Computed values

compound, space group, case, method, remark, ω_max(Γ) [cm^-1], lab value
As2 Ga1 In3 N2, No. 8, -, SevenNet-l3i5 (machine-learned potential), without LO-TO splitting, 416, -
Al1 Bi2 Ga5 In2 P6, No. 6, -, PET-MAD-S 1.6 (machine-learned potential), without LO-TO splitting, 434, -
CrNi6P, P4/mmm, -, MACE-MPA-0 (machine-learned potential), without LO-TO splitting, 268, -
Mg2GeO4 (magnesium orthogermanate), No. 139, -, MACE-MPA-0 (machine-learned potential), without LO-TO splitting, 757, "Mg2GeO4 (Fd-3m): highest zone-centre phonon 777 cm⁻¹ (powder, Raman)"
C4H6N2Te2Ge, No. 59, -, rVV10, doubtful: it relaxed to a cell whose proportions differ from the given one's by over 8%; without LO-TO splitting, 3073, -
S1 Sb1 Sc2, No. 166, -, PBEsol, without LO-TO splitting, 309, -
Tb3ZrAs4, Cmmm, -, PET-OMat-S (machine-learned potential), without LO-TO splitting, 202, -
GdSbO4, I41/a, -, PBEsol, without LO-TO splitting, 697, -
cesium silver selenide (CsAgSe), No. 63, -, PET-MAD-S 1.6+D3(BJ) (machine-learned potential), without LO-TO splitting, 259, -
UNi5 intermetallic, No. 216, -, r²SCAN, without LO-TO splitting, 407, -
Nb8Cu intermetallic, No. 139, -, PBEsol, without LO-TO splitting, 217, -
Ba1 Mg2 O7 Si2, No. 15, -1% strain applied along the [100] axis, r²SCAN, without LO-TO splitting, 1043, -
V4N, Pm-3m, -, LDA, without LO-TO splitting, 752, -
MgTiHgGa, Pmmm, -, PET-OMat-S (machine-learned potential), without LO-TO splitting, 276, -
ordered Sn0.5Si0.5As, No. 122, -, PET-MAD-S 1.6 (machine-learned potential), without LO-TO splitting, 394, -
Sc5Ru4In intermetallic, No. 123, -, PBEsol, without LO-TO splitting, 316, -
ordered GaTe0.5S0.5, No. 123, -, PBEsol, without LO-TO splitting, 199, -
Y3Pd3CdPb2 intermetallic, No. 38, -, PET-OMat-S (machine-learned potential), without LO-TO splitting, 150, -
HfTa intermetallic, No. 221, (001) in-plane biaxial strain of -1.5%, LDA, without LO-TO splitting, 151, -
CdZn4O5, I4/mmm, -, PBEsol, without LO-TO splitting, 515, -
Mg2 S4 Se1 Zn3, No. 119, -, SevenNet-l3i5+D3(BJ) (machine-learned potential), without LO-TO splitting, 388, -
Rh2Pd7 intermetallic, No. 69, -, r²SCAN, doubtful; without LO-TO splitting, 201, -
C9H5F3MoO3, No. 1, under an applied pressure of 4 GPa, r2SCAN+D3(BJ), without LO-TO splitting, 3325, C9H5F3MoO3 (P1) at ambient pressure: highest zone-centre phonon 3126 cm⁻¹ (ATR infrared spectroscopy)
sodium silver chloride (Na2AgCl), No. 63, -, PBEsol, without LO-TO splitting, 204, -